Calculated properties

We ran DFT-r2SCAN on Heusler Ni2MnGe and found that its volume is 12 Å³/atom.
When TaMn3 in P3m1 is calculated with DFT-r2SCAN, the formation energy is 0.0 eV/atom.
We ran DFT-PBEsol on the (010) surface of Ca3LaGe2 in Pmc21 and found that its surface energy is 0.7 J/m2.
We ran DFT-r2SCAN on Mg5Ag (001) in Amm2 and found that its surface energy is 0.7 J/m2.
We ran DFT-r2SCAN on the (001) surface of NiPdGe2 in P21/m (no spin) and found that its surface energy is 1.3 J/m2.
We ran DFT-r2SCAN on LaSb3O9 in Cmcm and found that its shear modulus is 62 GPa and its Young's modulus is 163 GPa.
When silicon monotelluride (SiTe) in P-3m1 is calculated with optB86b-vdW, the calculated band gap is 0.0 eV. Measurements on SiTe (amorphous) find an optical gap of 1.24 eV (mobility edge to mobility edge transition, pump-probe reflectivity).
We ran DFT-r2SCAN on the (310) surface of Sc5CN4 in I4/m and found that its surface energy is 1.3 J/m2.
When BaSm2PtO5 in P4/mbm is calculated with PBEsol, with HSE06's band energies, the weighted electron mobility, the mobility times the density-of-states mass to the power 3/2 is 33 cm²/(V s) and the electron mobility along c, where the crystal is tetragonal, trigonal or hexagonal is 26 cm²/(V s).
When Nb2Mn3Ni in P6_3/mmc is calculated with r²SCAN+DMFT at 600 K with a fixed double counting, the resistivity's change with a tenth of the assumed scattering rate is 71 %.
We ran DFT-HSE06 on TmCuTe2 in P3m1 (remark: 4f levels left out) and found that its calculated band gap is 1.2 eV.
When hafnium indium carbide MAX phase is calculated with r²SCAN+rVV10, from the optical spectrum, the plasma energy of the free electrons is 4.22 eV.
We ran DFT-r2SCAN on Ca5Ge3O11 (101) in P-1 and found that its surface energy is 0.9 J/m2.
We ran DFT-r2SCAN on the (001) surface of Sr2PbO4 in Pbam and found that its surface energy is 1.0 J/m2.
We ran r²SCAN+rVV10 on high-temperature monoclinic bismuth(III) phosphate and found that its shear modulus is 37 GPa and its Young's modulus is 95 GPa.
We ran DFT-r2SCAN on wurtz-stannite Li2CdGeS4 and found that its volume is 21 Å³/atom. In the lab, it shows a volume of 21.10 Å³/atom (296 K, diffraction).
We ran Boltzmann equation in the hybrid HSE06 on baddeleyite-type niobium oxynitride (temperature: 300) and found that its mean lattice thermal conductivity at 300 K by the Boltzmann equation in HSE06 is 20.57 W/(m K), its lattice thermal conductivity in its worst direction at 300 K by the Boltzmann equation in HSE06 is 19.74 W/(m K), its ratio of the best direction's lattice thermal conductivity to the worst's at 300 K by the Boltzmann equation in HSE06 is 1.07, its mean width of the phonons, as a share of their frequency, at 300 K by the Boltzmann equation in HSE06 is 0.99 % and its share of the lattice thermal conductivity that is tunnelling between modes at 300 K by the Boltzmann equation in HSE06 is 1.85 %.
We ran DFT-HSE06 on BaMg3GeN4 in P-1 and found that its calculated least direct gap is 3.65 eV.
When PbHg2O4 in C2/m is calculated with DFT-HSE06, the formation energy is -0.4 eV/atom.
We ran r²SCAN+rVV10 on Lu2TeS2 in Immm and found that its lattice thermal conductivity in its best direction at 300 K by the Boltzmann equation in r2SCAN is 5.40 W/(m K).
When LaY2Ge4 (112) in Immm is calculated with DFT-r2SCAN, the surface energy is 0.8 J/m2.
We ran an optimally tuned hybrid (PBE-based, with a spin-orbit correction) on BaCu2S2 in I4/mmm and found that its calculated excess of the least direct gap over the band gap, by the optimally tuned hybrid is 0.00 eV.
When MgAs2O6 in P-31m is calculated with DFT-HSE06, the calculated least direct gap is 5.61 eV, the density is 5.02 g/cm³ and the energy above competing phases is -38 meV/atom.
We ran strained cells' levels (r²SCAN, without spin-orbit coupling) on GeAsSe in Pnna and found that its holes' deformation potential is 1.3 eV.